Simulation summary

With LDA, we obtain for magnesium indium selenide (MgIn<sub>2</sub>Se<sub>4</sub>) (I-4, #82) a volume of 27.3 Å³ per atom.

With WC, we obtain for K<sub>4</sub>H<sub>2</sub>ClBr (P2/m, #10) (external pressure of 6 GPa) a volume of 21.8 Å³ per atom.

With PBEsol, we obtain for CaTlSbBr<sub>6</sub> (P312, #149) a volume of 35.9 Å³ per atom.

When YTaO4 (P2/c) is measured, the volume is 12.21 Å³/atom (diffraction). With PBEsol, we obtain for yttrium tantalate (YTaO<sub>4</sub>) (I-4m2, #119) a volume of 14.6 Å³ per atom.

Calculations on PtCu5 (P2/m) with HSE06 yield a volume of 12.5 Å³ per atom.

Calculations on PdAu<sub>2</sub>Sn<sub>4</sub> (R-3m, #166) with PBEsol yield a volume of 22.6 Å³ per atom.

With r2SCAN+rVV10, we obtain for Ca<sub>2</sub>PtNiGe<sub>2</sub> (P-4m2, #115) a volume of 19.9 Å³ per atom.

With HSE06, we obtain for SrZn2SnGe (I4mm) a volume of 22.9 Å³ per atom.

With r2SCAN, we obtain for GaScIn<sub>2</sub>N<sub>4</sub> (Cm, #8) ((100) biaxial strain, ε = +2%) a volume of 11.9 Å³ per atom.

With PBEsol, we obtain for SrNiTeO<sub>6</sub> (P312, #149) ((0001) biaxial strain, ε = +2.4%) a volume of 13.5 Å³ per atom.

With Stillinger-Weber (force field), we obtain for Cd<sub>3</sub>Zn<sub>3</sub>S<sub>2</sub>Te<sub>4</sub> (P3m1, #156) a volume of 27.8 Å³ per atom.

Calculations on Sc2Zn4AlGa3 (C222) with r2SCAN yield a volume of 16.8 Å³ per atom.

With r2SCAN, we obtain for TaMo<sub>5</sub> (P-3m1, #164) a volume of 16.0 Å³ per atom.

With r2SCAN, we obtain for VReSb<sub>4</sub> (Cm, #8) a volume of 20.9 Å³ per atom.

With B3LYP, we obtain for SnPb<sub>3</sub>Se<sub>2</sub>Te<sub>2</sub> (Fmm2, #42) a volume of 35.1 Å³ per atom.

Calculations on NbMnTe<sub>4</sub> (P2/m, #10) with rVV10 yield a volume of 28.0 Å³ per atom.